Mn5Mg3O12 in P1 | PBE | E_f: -2.0 eV/atom
BiEu2NaO6 in R3 | r2SCAN+rVV10 | largest atomic magnetic moment: 5.99 μB | net magnetization: 0.96 T | lowest energy among non-FM spin configurations, referenced to FM: 3 meV per magnetic atom
CoFe2Si in R-3m | r2SCAN | crystallographic density D_x: 7.62 g/cc | cohesive energy E_c: 4.99 eV/atom | Fermi-level density of states: 0.70 per eV per atom
PbCu6O8 in Fm-3m | a test of r2SCAN's magnetic order (no splitting calculated) | average altermagnetic spin splitting (HSE06): 0.000 eV
Ni2K2F9 in P1 | r2SCAN+U | average volume per atom: 14 A^3/atom
Ti2Pd2Sn in P4/mbm | r2SCAN | crystallographic density D_x: 8.36 g/cc | decomposition energy (negative if stable): 73 meV per atom | cohesive energy E_c: 4.70 eV/atom | Fermi-level density of states: 0.62 per eV per atom
PdCs2I6 in I4/mmm | HSE06 | calculated electronic band gap: 1.0 eV
FeRbIO6 in C2 | r2SCAN+U | E_f: -1.0 eV/atom
Li2BaSnSe4 in I-42m | r2SCAN | crystallographic density D_x: 4.45 g/cc | decomposition energy (negative if stable): -34 meV per atom | cohesive energy E_c: 3.69 eV/atom
K3Nb3O12B2 in P31m | HSE06 | average volume per atom: 13 A^3/atom [measured: volume = 13.16 Å³/atom (diffraction)]
Sr2CuO5C in P-421m | r2SCAN | largest atomic magnetic moment: 0.49 μB | net magnetization: 0.00 T | lowest energy among non-FM spin configurations, referenced to FM: -65 meV per magnetic atom
VMnO3F in Cc | r2SCAN+U | average volume per atom: 11 A^3/atom
PbCd2Mg in P4/mmm | r2SCAN | crystallographic density D_x: 7.95 g/cc | decomposition energy (negative if stable): 63 meV per atom | cohesive energy E_c: 1.67 eV/atom | Fermi-level density of states: 0.40 per eV per atom
Ta2NaCsO6 in Fm-3m | r2SCAN | E_f: -2.7 eV/atom
AgCr2Se3Br in R-3m | PBE | net spin moment: 0.9 Bohr magnetons per atom
Hg4O2BrF in P-1 | HSE06 | calculated smallest valence-to-conduction band separation at the same k-point: 2.66 eV
TcNa2Cl6 in R-3 | r2SCAN+rVV10 | crystallographic density D_x: 2.76 g/cc | cohesive energy E_c: 3.43 eV/atom
TiCsF4 in P4/mbm | r2SCAN | crystallographic density D_x: 4.15 g/cc | decomposition energy (negative if stable): 6 meV per atom | cohesive energy E_c: 5.00 eV/atom
NaSr2BrO6 in C2/m | r2SCAN | decomposition energy (negative if stable): 72 meV per atom
PdTl2KCl5 in P4/mmm | HSE06 | E_f: -1.1 eV/atom
HfCoAl in Pnma | r2SCAN | E_f: -0.5 eV/atom
ThOs2Sn in Fm-3m | r2SCAN | E_f: 0.1 eV/atom
SrO2C2N2 in Fdd2 | r2SCAN+rVV10 | elastic shear modulus: 19 GPa | E-modulus: 51 GPa
scheelite WSrO4 | r2SCAN+rVV10 | net spin moment: 0.0 Bohr magnetons per atom
NaAlSiS4 in I-4 | r2SCAN | electronic contribution to the dielectric constant from r2SCAN: 3.97
TiKAs in P4/nmm | r2SCAN+rVV10 | average volume per atom: 25 A^3/atom
ScCs3F6 in R-3c | r2SCAN | calculated electronic band gap: 7.0 eV
LuLi3O3 in R-3 | HSEsol | calculated electronic band gap: 6.3 eV
Tc2MoN2 in R3m | r2SCAN | net spin moment: 0.0 Bohr magnetons per atom
NbAgCs2Se4 in Fddd | r2SCAN+rVV10 | net spin moment: 0.0 Bohr magnetons per atom
GaCsH4 in Pnma | PBEsol, Reuss's bound at 300 K | Reuss lower bound on the bulk modulus at T = 300 K from GGA-PBEsol: 7.4 GPa
Cs2AgBiI6 in P-3m1 | r2SCAN+rVV10 | average volume per atom: 43 A^3/atom